{"formula": "KFeSSe", "sg": "Cc", "xc": "DFT-PBE", "remark": "not the ground state", "magnetic moment [Bohr magnetons per atom]": 0.7}
{"formula": "Lu5V2C7", "sg": "Cmmm", "xc": "DFT-PBE", "magnetic moment [Bohr magnetons per atom]": 0.0}
{"formula": "CoNi2Pd2", "sg": "R3m", "case": "on the lattice of CoNi2Cu2", "xc": "vdW-DF", "magnetic moment [Bohr magnetons per atom]": 0.7}
{"formula": "MnZnTe2", "sg": "P-4m2", "case": "+0.75% biaxial strain in the (001) plane", "xc": "DFT-PBEsol", "magnetic moment [Bohr magnetons per atom]": 0.0}
{"formula": "FeAs", "sg": "P63/mmc", "xc": "DFT-PBEsol", "remark": "not the ground state", "magnetic moment [Bohr magnetons per atom]": 0.5}
{"formula": "GaMn3N", "sg": "Pm-3m", "xc": "DFT-PBE", "magnetic moment [Bohr magnetons per atom]": 0.5}
{"formula": "RuSr2GeO6", "sg": "I4/m", "case": "constrained to the Sr2RuSnO6 lattice", "xc": "DFT-PBEsol", "magnetic moment [Bohr magnetons per atom]": 0.2}
{"formula": "FeAgO2", "sg": "R-3m", "xc": "DFT-r2SCAN", "magnetic moment [Bohr magnetons per atom]": 0.6}
{"formula": "Mn2SSe", "sg": "C222", "case": "+2.25% shear deformation between [001] and [100]", "xc": "DFT-PBE", "magnetic moment [Bohr magnetons per atom]": 0.0}
{"formula": "Cu2MnO4", "sg": "Imma", "xc": "DFT-r2SCAN", "magnetic moment [Bohr magnetons per atom]": 0.7}
{"formula": "RhSr2O4", "sg": "I4/mmm", "xc": "LDA+U", "magnetic moment [Bohr magnetons per atom]": 0.1}
{"formula": "CuAg2Mn9O16", "sg": "C222", "xc": "PBE+U", "magnetic moment [Bohr magnetons per atom]": 1.2}
{"formula": "rutile MnF2", "sg": "P42/mnm", "xc": "PBEsol+U", "magnetic moment [Bohr magnetons per atom]": 0.0}
{"formula": "CoCdO2", "sg": "P4/mmm", "xc": "DFT-PBE", "remark": "not the ground state", "magnetic moment [Bohr magnetons per atom]": 0.8}
{"formula": "Ni3Au3Fe2", "sg": "P-4m2", "xc": "DFT (LDA)", "magnetic moment [Bohr magnetons per atom]": 1.0}
{"formula": "BiMn2SrO6", "sg": "I4mm", "case": "under uniaxial strain of -2.4% in the [100] direction", "xc": "DFT-PBEsol", "magnetic moment [Bohr magnetons per atom]": 0.7}
{"formula": "Ni9PtFeMn", "sg": "P4mm", "xc": "DFT-PBE", "magnetic moment [Bohr magnetons per atom]": 1.0}
{"formula": "PdCo2Fe3", "sg": "P4/mmm", "case": "constrained to the Fe3Co2Ni lattice", "xc": "WC", "magnetic moment [Bohr magnetons per atom]": 2.0}
{"formula": "NiBr2", "sg": "R-3m", "xc": "LDA+U", "magnetic moment [Bohr magnetons per atom]": 0.7}
{"formula": "PdNi6", "sg": "R-3", "case": "+1.5% shear strain between [1-100] and [0001]", "xc": "DFT-PBE", "magnetic moment [Bohr magnetons per atom]": 0.6}
{"formula": "FeCoPtNi", "sg": "Pmmm", "case": "+3.6% shear strain between [001] and [010]", "xc": "revPBE", "magnetic moment [Bohr magnetons per atom]": 1.4, "experiment": "unstrained FeCoPtNi (alloy, Fm-3m): saturation moment per atom = 1.452 μB (50 K, isothermal magnetization)"}
{"formula": "FeBiO3", "sg": "Pm-3m", "xc": "DFT-PBE", "magnetic moment [Bohr magnetons per atom]": 0.6, "experiment": "FeBiO3 (perovskite): saturation moment per atom = 0.01 μB (in a saturating field, 5 K, weak ferromagnetism of canted antiferromagnet, epitaxial film, SQUID magnetometry)"}
{"formula": "MnNiAgO4", "sg": "Imma", "xc": "PBE+U", "magnetic moment [Bohr magnetons per atom]": 0.6}
{"formula": "GaCr2AuO4", "sg": "C2/m", "case": "+2% biaxial strain parallel to (001), zero out-of-plane strain", "xc": "DFT-PBEsol", "remark": "not the ground state", "magnetic moment [Bohr magnetons per atom]": 0.7}